According to PET-OMat-S (machine-learned potential), α-elemental iron (uniaxial [001] strain of -2.4%) has a volume of 11.3 Å³ per atom. When unstrained Fe (Im-3m) is measured, the volume is 11.84 Å³/atom (diffraction).